Computed values

## tetragonal Pb2Cs2Cl3I3 in P-4m2, #115
HSE06@PBE results
calculated energy gap: 2.45 eV

## LaNi2P2 in I4/mmm, on the lattice of LaNi2Ge2
r2SCAN results
calculated energy gap: 0.00 eV
lab value: unstrained LaNi2P2 (I4/mmm): band gap 0 eV (a metal, no gap)

## rhombohedral In2Sc3N5 in R-3m, #166, (0001)-plane biaxial strain: -0.75%
PBE+rVV10L results
calculated energy gap: 1.12 eV

## anatase-type ZrO2 in I41/amd, +3% uniaxial strain along [001]
HSE06@PBE results
calculated energy gap: 6.06 eV
lab value: unstrained ZrO2 (phase not stated): band gap 5.8 eV